Compound; Symmetry; System; measured; Theory; Remark; Cell volume per atom [A^3/atom]
Ir2AgZn5; I4/mmm; -; -; DFT-PBEsol; -; 13.8
cubic antiperovskite Ca3SiO; -; -; Ca3SiO (Pnma): volume = 20.98 Å³/atom (diffraction); MACE-MPA-0 (machine-learned potential); -; 21.7
CrO; P42/mmc; -; -; MACE-MPA-0 (machine-learned potential); doubtful: it relaxed to a cell whose proportions differ from the given one's by over 8%; 13.0
C9H11NO3; P1; -; volume = 9.32 Å³/atom (173 K, diffraction); r²SCAN+D3(BJ); -; 9.0
barium tin telluride (BaSn2Te3); P-3m1; P-3m1 order with 17% unlike pairs; -; PET-OMAD-S (machine-learned potential); -; 34.6
iron monoboride; P-6m2; -0.75% uniaxial strain along [1-100]; unstrained FeB (Pnma): volume = 8.23 Å³/atom (300 K, diffraction); mBEEF; -; 7.9
InGa5AsSb5; P3m1; +1.2% uniaxial strain along [0001]; -; DFT (r2SCAN); -; 29.0
Ni7Ag; Fmm2; -; -; DFT-PBEsol; -; 11.2